InGaP2 (Pmn21), (110) surface, 10.7 Å film by PBEsol => ionization potential 4.71 eV
AgLi₃ (Fm3̄m), (110) slab, 6.8 Å film by PBE+D4 (remark: doubtful: it includes the strain energy of another functional's geometry) => surface energy 0.70 J/m²
Cd₂SSe (R3̄m) by PBE => computed band gap 0.00 eV
ZrHf₂S₅Te (P3m1), neutral V_Zr center, 36-atom cell by LDA (remark: doubtful) => density of states within about 0.4 eV of the Fermi level 0.218 states/eV per atom
AlGa₂Ta (I4̄m2), (100) slab, 7.6 Å film by PBE => density of states within about 0.2 eV of the Fermi level 0.489 states/eV per atom
AuPd, (112̄0) thin film, about 7 Å thick ({110} on the underlying cubic axes), with Ni for the outermost Pd by PBEsol => work function 5.07 eV
HgCdI₄ (P4̄m2), neutral Hᵢ center, 24-atom cell, from the pure elements by vdW-DF2 => defect formation energy 1.71 eV
PdPtFe₂ (Pmmm), (110) slab, 6.5 Å film by PBEsol => surface energy 2.05 J/m²
CdPbSeTe (R3m) by revTPSS => computed widest gap near the Fermi level 0.240 eV, computed gap between filled and empty levels 0.240 eV
HfZr2TiO8 (P2), As substituting for O (site 4 of 4), 12.5% As by HSE06 => computed widest gap near the Fermi level 1.423 eV, computed gap between filled and empty levels 0.000 eV
γ-PbCsI₃ by WC (remark: doubtful: it includes the strain energy of another functional's geometry) => energy of formation -1.36 eV per atom [lab value: formation enthalpy -538.9 kJ/mol (solution calorimetry in DMSO)]
C54-TiSi₂, (001) slab, 8.4 Å film by LDA => computed band gap 0.00 eV [lab value: bulk TiSi2 (Fddd): band gap 0 eV (a metal, no gap)]
Cd₂BaP₂ (P3̄m1), neutral V_Cd center, 30-atom cell by r2SCAN => mean outward shift of the defect site's first shell of neighbours 0.075 Å, largest shift of a host atom 0.196 Å
Sn₄Si₃GeO₁₆ (Pmm2) by PBE (remark: doubtful: the cell and its end members may not have kept one structure) => energy of mixing from SnGeO4 and SnSiO4 in the I41md structure 4.180 meV/atom
Al₃ScN₄ (Pmm2), neutral V_Sc center, 32-atom cell by PBE (remark: doubtful) => largest spin moment on one atom 0.445 μB
Si₃Ge₂Sn (P3m1), neutral V_Si center (next to 1 Si and 3 Sn), 24-atom cell, from the pure elements by PBE (remark: doubtful: it includes the strain energy of another functional's geometry) => defect formation energy 0.84 eV